Simulation summary

Compound & Space group & Case & Theory & Remark & Result & experiment \\
\hline
orthorhombic CuPt$_{5}$ & Cmmm, no. 65 & - & MEAM (force field) & - & G$_{Hill}$ 59.58 GPa; Young's modulus (Voigt–Reuss–Hill average) 165.8 GPa; polycrystalline Poisson's ratio ν (Hill average) 0.392; longitudinal wave velocity of the polycrystalline aggregate 4.120 km/s; transverse wave speed c$_{T}$ in a polycrystalline solid 1.740 km/s; Debye temperature (elastic) 239.6 K & - \\
orthorhombic Zn$_{2}$ZrHf$_{5}$O$_{2}$ & Amm2, no. 38 & at p = 4 GPa & GGA-PBEsol & - & density of electronic states g(E) within roughly 0.2 eV on either side of the Fermi level 0.634 states/eV per atom & - \\
cubic GaZnIr$_{2}$ & Fm$\bar{3}$m, no. 225 & - & TM & - & density of electronic states g(E) within roughly 0.2 eV on either side of the Fermi level 0.237 states/eV per atom; Fermi-surface average of v$_{F}$ 9.823 10⁵ m/s & - \\
Ag7Ge & Fm-3m & +0.5% biaxial strain in the (001) plane & r²SCAN & - & mass density 9.894 g/cm³; mean nearest-neighbor separation 2.901 angstrom; shortest bond length from Ge to its first coordination sphere 2.901 angstrom; longest center-to-vertex distance in the Ge coordination polyhedron 2.918 angstrom; relative change in the (001) interplanar spacing -0.722 % & - \\
PbZn2O3 & Immm & on the lattice of BaZn2O3 & optB88-vdW & - & Debye temperature (elastic) 305.3 K & - \\
tetragonal In$_{4}$NiLa$_{2}$Ge$_{2}$ & I4/mmm, no. 139 & - & MACE-MPA-0 (machine-learned potential) & - & cell volume per atom 24.5 Å³/atom & - \\
Mn6Ga2Al & C2/m & - & MACE-MPA-0 (machine-learned potential) & without LO-TO splitting & highest-frequency Γ mode without LO–TO splitting 299 1/cm & - \\
CaF2-type NiSi$_{2}$ & - & ε$_{biax}$ = +1.5% in the (001) plane & GGA-PBEsol & - & density of electronic states g(E) within roughly 0.2 eV on either side of the Fermi level 0.299 states/eV per atom; Fermi-surface average of v$_{F}$ 6.675 10⁵ m/s; strain energy per atom 2.287 meV atom⁻¹; average of the two in-plane principal stresses (tension taken as positive) 2.130 GPa & - \\
tetragonal PtCo$_{4}$Fe$_{5}$ & P4/mmm, no. 123 & uniaxially strained by +1.2% along [001] & LDA & - & net spin moment 2.06 Bohr magnetons per atom & - \\
rhombohedral Sc$_{2}$PAs & R$\bar{3}$m, no. 166 & - & r²SCAN & - & cell volume per atom 19.7 Å³/atom & - \\
L12 Pt$_{3}$Cr & Pm$\bar{3}$m, no. 221 & - & rev-vdW-DF2 & - & cell volume per atom 14.7 Å³/atom & volume = 14.52 Å³/atom (diffraction) \\
orthorhombic ZnPb$_{2}$S$_{2}$Se & Cmc2$_{1}$, no. 36 & (001) in-plane biaxial strain of -1.5%, no out-of-plane cell relaxation & r²SCAN & - & orientationally averaged effective hole mass (harmonic average) 0.723 m0; strain energy per atom 3.740 meV atom⁻¹; average of the two in-plane principal stresses (tension taken as positive) -1.387 GPa & - \\
Nb3Ti2Mo2 & R-3m & - & PET-OMat-S (machine-learned potential) & - & min. optical phonon freq. at Γ (imag. as negative) 118.7 1/cm & - \\
SrCu3Al2 & P6/mmm & - & SevenNet-0 (machine-learned potential) & - & elastic stiffness coefficient c$_{44}$ 36.27 GPa; polycrystalline Poisson's ratio ν (Hill average) 0.326; longitudinal wave velocity of the polycrystalline aggregate 4.779 km/s; transverse wave speed c$_{T}$ in a polycrystalline solid 2.429 km/s; Debye temperature (elastic) 312.5 K & - \\
orthorhombic SiCP$_{2}$ & Pmn2$_{1}$, no. 31 & - & LDA & - & calculated bandgap energy 0.00 eV & - \\
TlVF8 & Amm2 & +2% uniaxial strain along [001] & HSE06 & - & cell volume per atom 13.7 Å³/atom & - \\
monoclinic SrHOBr & C2/m, no. 12 & - & r²SCAN & - & unit-cell edge length a 11.07 angstrom; unit-cell edge length b 4.303 angstrom; lattice parameter c 7.292 angstrom; mass density 3.688 g/cm³; mean nearest-neighbor separation 1.835 angstrom; angle β between the conventional lattice vectors a and c 106.9 degrees & - \\
trigonal Bi$_{2}$CN$_{2}$O$_{2}$ & P$\bar{3}$m1, no. 164 & - & r²SCAN & - & cell volume per atom 15.6 Å³/atom & - \\
orthorhombic Al$_{5}$GaCo$_{6}$ & Cmmm, no. 65 & ε$_{biax}$ = +1% in the (001) plane & r²SCAN & - & density of electronic states g(E) within roughly 0.4 eV on either side of the Fermi level 0.480 states/eV per atom; strain energy per atom 2.591 meV atom⁻¹; average of the two in-plane principal stresses (tension taken as positive) 3.571 GPa & - \\
AuFeClBr3 & P1 & - & MACE-MPA-0 (machine-learned potential) & doubtful: it relaxed to a cell whose proportions differ from the given one's by over 8% & cell volume per atom 41.0 Å³/atom & - \\
VCu3 & P63/mmc & on the lattice of VPd3 & GGA-PBEsol & - & net spin moment 0.59 Bohr magnetons per atom & - \\
CsKVF2Br4 & I-4m2 & - & HSE06 & doubtful & CBM effective mass 8.92 m0 & - \\
tetragonal NiAu$_{4}$ & I4/mmm, no. 139 & - & EAM (force field) & - & elastic stiffness coefficient c$_{44}$ 49.81 GPa; polycrystalline Poisson's ratio ν (Hill average) 0.405; longitudinal wave velocity of the polycrystalline aggregate 3.373 km/s; transverse wave speed c$_{T}$ in a polycrystalline solid 1.348 km/s; Debye temperature (elastic) 181.1 K & - \\
tetragonal Al$_{2}$Co$_{2}$AuFeTi$_{2}$ & P$\bar{4}$m2, no. 115 & ε$_{biax}$ = +0.75% in the (001) plane & GGA-PBEsol & - & cell volume per atom 13.1 Å³/atom & - \\
SrBi2O6 & P-31m & +3% uniaxial strain along [11-20] & evGW0@PBEsol & - & calculated minimum direct band gap 2.844 eV; optical transition energy (median) 8.701 eV & - \\
tetragonal Bi$_{2}$AgPd$_{9}$ & P4/mmm, no. 123 & at p = 4 GPa & vdW-DF-C09 & - & density of electronic states g(E) within roughly 0.4 eV on either side of the Fermi level 0.637 states/eV per atom & - \\
orthorhombic TaSrNO$_{2}$ & Ima2, no. 46 & (001) in-plane biaxial strain of -4.5%, no out-of-plane cell relaxation & LAK & - & calculated bandgap energy 1.64 eV & unstrained TaSrNO2 (I4/mcm): optical gap = 2.1 eV (powder, diffuse reflectance onset) \\
orthorhombic Al$_{2}$Cu$_{2}$AgRh$_{3}$ & Pmmm, no. 47 & uniaxially strained by +1.6% along [010] & r²SCAN & - & unit-cell edge length a 4.153 angstrom; unit-cell edge length b 4.322 angstrom; lattice parameter c 6.002 angstrom; mass density 9.212 g/cm³; mean nearest-neighbor separation 2.544 angstrom; shortest bond length from Rh to its first coordination sphere 2.515 angstrom & - \\
hexagonal PdS & P6$_{3}$/mmc, no. 194 & ε$_{biax}$ = +2% in the (0001) plane & LDA & - & calculated bandgap energy 0.00 eV & unstrained PdS (P42/m): band gap = 1.6 eV \\
ZrW2AlC2 & P63/mmc & - & GGA-PBEsol & doubtful: the average over energy may be far from the value at the Fermi level itself, and can even change the other way & density of electronic states g(E) within roughly 0.4 eV on either side of the Fermi level 0.443 states/eV per atom & - \\
tetragonal AuBGeS$_{4}$ & I$\bar{4}$, no. 82 & cell parameters taken from AgBGeS$_{4}$ & GGA-PBEsol & - & orientationally averaged effective hole mass (harmonic average) 1.547 m0; G$_{Hill}$ 19.41 GPa; Young's modulus (Voigt–Reuss–Hill average) 52.55 GPa; elastic stiffness coefficient c$_{11}$ 86.42 GPa; elastic stiffness coefficient c$_{12}$ 33.72 GPa & - \\
monoclinic AgGe$_{2}$Te$_{3}$ & C2/c, no. 15 & ε$_{biax}$ = +1% in the (010) plane & r²SCAN & - & unit-cell edge length a 7.307 angstrom; unit-cell edge length b 12.39 angstrom; lattice parameter c 7.293 angstrom; mass density 6.795 g/cm³; mean nearest-neighbor separation 2.905 angstrom; shortest bond length from Ge to its first coordination sphere 2.889 angstrom & - \\